Simulation summary

r²SCAN+rVV10 predicts that IrPt2Ni5Si8 (Pm) (biaxially strained by -2.4% in the (001) plane) has a theoretical bandgap of 0.00 eV.
PBE predicts that TiSi2O6 (C2) (+0.75% biaxial strain in the (001) plane) has a theoretical bandgap of 4.10 eV.
PBE gives GeBi4Te7 (P-3m1) a theoretical bandgap of 0.43 eV. When GeBi4Te7 (P-3m1) is measured, the band gap is 0.22 eV (0 K, intrinsic conductivity against temperature).
GW (G0W0 from PBE) predicts that wurtzite cadmium(II) sulfide (P6_3mc) has a theoretical bandgap of 1.87 eV. Measurements on it find a band gap of 2.53 eV (298 K).
HSE06 predicts that InGaSb2 (P3m1) (-4.5% uniaxial strain along [0001]) (remark: doubtful: the step to a band edge, which was taken from another method's bands, may not hold here) has a theoretical bandgap of 0.00 eV. Experiment gives unstrained Ga0.5In0.5Sb (alloy, F-43m) a band gap of 0.43 eV.
PBE predicts that Pb2SnTiO6 (P4/mmm) (12 GPa) has a theoretical bandgap of 1.70 eV.
LDA (VWN) gives Al6P5As (P3m1) a theoretical bandgap of 1.19 eV.
PBE gives Li3AgCl3Br (I4mm) (+2% [110] uniaxial strain) a theoretical bandgap of 2.21 eV.
SCAN gives Pb3HfNb2O9 (Cmmm) a theoretical bandgap of 0.00 eV.
GW (G0W0 from PBE) predicts that 2H-WSe2 (P63/mmc) (+3.6% biaxial strain in the (0001) plane) has a theoretical bandgap of 1.06 eV. Experiment gives unstrained WSe2 (P63/mmc) a band gap of 1.2 eV (indirect).
PBEsol predicts that zinc gallate spinel has a theoretical bandgap of 2.48 eV.
PBE0 gives rhombohedral barium titanium oxide (-4.5% [0001] uniaxial strain) a theoretical bandgap of 4.10 eV. Experimentally, unstrained BaTiO3 (tetragonal, P4mm) has a band gap of 3.3 eV.
LDA predicts that LaAgSTe (P2_1/c) (biaxially strained by -1.6% in the (010) plane) has a theoretical bandgap of 0.47 eV.
B3LYP gives Cs2AgYBr6 (P4/mmm) (P4/mmm ordering, 33% unlike pairs) a theoretical bandgap of 1.71 eV.
PBE gives Ru3Sb (Pmmn) a theoretical bandgap of 0.00 eV.
LDA gives TiRe3S4Te4 (R3m) a theoretical bandgap of 0.00 eV.